We ran MACE-MPA-0 (machine-learned potential) on PtPdGe2 [Pmn21] and found that its cell volume per atom is 16.6 A^3/atom.

We ran r2SCAN+D3(BJ) on CuSnO2 [P4mm] and found that its cell volume per atom is 15.9 A^3/atom.

We ran r²SCAN on ordered Hf0.75Zr0.25N [Pm-3m] and found that its cell volume per atom is 11.6 A^3/atom.

When ordered K0.5Na0.25Li0.25TaO3 [Amm2] is calculated with SevenNet-l3i5 (machine-learned potential), the cell volume per atom is 12.9 A^3/atom.

We ran PET-OMAD-S (machine-learned potential) on sulvanite Cu3VS4 and found that its cell volume per atom is 18.8 A^3/atom. In the lab, Cu3VS4 (P-43m) shows a volume of 19.59 Å³/atom (diffraction).

When ordered Mo0.5W0.5O3 [P4mm] is calculated with PBE, the cell volume per atom is 14.4 A^3/atom.

When ordered Si0.5Ge0.5 [R-3m] is calculated with PET-OMat-S (machine-learned potential), the cell volume per atom is 22.0 A^3/atom.

When Sc2CuGeN4 [P-6m2] is calculated with PBEsol, the cell volume per atom is 12.0 A^3/atom.

We ran PET-OMAD-S (machine-learned potential) on WO3 [Pm-3m] and found that its cell volume per atom is 13.8 A^3/atom. As measured, WO3 (P21/c) has a volume of 13.24 Å³/atom (diffraction).

We ran r²SCAN on orthorhombic RuB2 and found that its cell volume per atom is 9.0 A^3/atom. Measurements on it find a volume of 8.97 Å³/atom (diffraction).

We ran PBEsol on ordered Cs2Sn0.5Ge0.5I0.5Cl5.5 [Cm] and found that its cell volume per atom is 31.6 A^3/atom.

We ran SevenNet-l3i5 (machine-learned potential) on HfZr2SnO8 [P-1] and found that its cell volume per atom is 13.0 A^3/atom.